1. InAl4P5 (space group I-4, No. 82): r2SCAN+rVV10 V/N 21 Å3/atom
2. SmCo2B2 (space group I4/mmm): DFT (r2SCAN) V/N 12 Å3/atom
3. KTi2Ni3Sb3 (space group P3m1): DFT (r2SCAN) V/N 21 Å3/atom
4. Mg3Co2O6 (space group C2/m): DFT (r2SCAN) V/N 9 Å3/atom
5. Ca2AlAsO6 (space group P21/c, No. 14): DFT (r2SCAN) V/N 10 Å3/atom
6. CsRbO2 (space group P63/mmc): DFT (r2SCAN) V/N 24 Å3/atom
7. LaLuBiO2 (space group C2/m): r2SCAN+rVV10 V/N 21 Å3/atom
8. Cs4PdAu2H12 (space group P4/mmm, No. 123): r2SCAN+rVV10 V/N 19 Å3/atom
9. Mg2PbP2 (space group Pnma, No. 62): DFT (r2SCAN) V/N 24 Å3/atom
10. Cs2MgH4 (space group I4/mmm, No. 139): r2SCAN+rVV10 V/N 19 Å3/atom [lab value: Cs2MgH4 (Pnma): volume 23.59 Å³/atom (diffraction)]
11. CaBi2SnI4 (space group P-3m1, No. 164): r2SCAN+rVV10 V/N 40 Å3/atom
12. MgCl2 (space group Pnma, No. 62): hybrid DFT (HSE06) V/N 23 Å3/atom [lab value: MgCl2 (P-3m1): volume 22.68 Å³/atom (diffraction)]
13. Ca3AlN (space group P63/mmc): DFT (PBE) V/N 25 Å3/atom
14. K4HCl2 (space group R-3m, No. 166): r2SCAN+rVV10 V/N 34 Å3/atom
15. NaNbTeS (space group P63mc): DFT (r2SCAN) V/N 21 Å3/atom
16. YCuSn (space group P63mc, No. 186): DFT (r2SCAN) V/N 22 Å3/atom
17. InSnSeCl (space group P4/nmm): vdW-DF3-opt2 V/N 29 Å3/atom
18. Ra2ZrSe4 (space group Pbam): r2SCAN+rVV10 V/N 33 Å3/atom
19. WTeO6 (space group P21/c, No. 14): DFT (r2SCAN) V/N 12 Å3/atom
20. BaMg2 (space group Fd-3m): r2SCAN+rVV10 V/N 34 Å3/atom [lab value: BaMg2 (P63/mmc): volume 34.04 Å³/atom (293 K, diffraction)]
21. Lu5YCu4 (space group P4mm, No. 99): DFT (r2SCAN) V/N 21 Å3/atom
22. TlInS2 (space group I-42d, No. 122): DFT (r2SCAN) V/N 29 Å3/atom [lab value: TlInS2 (P63/mmc): volume 23.63 Å³/atom (diffraction)]
23. Cs2NaPtH5 (space group P4/mmm): r2SCAN+rVV10 V/N 18 Å3/atom
24. NbMoSn (space group Cmcm, No. 63): DFT (r2SCAN) V/N 18 Å3/atom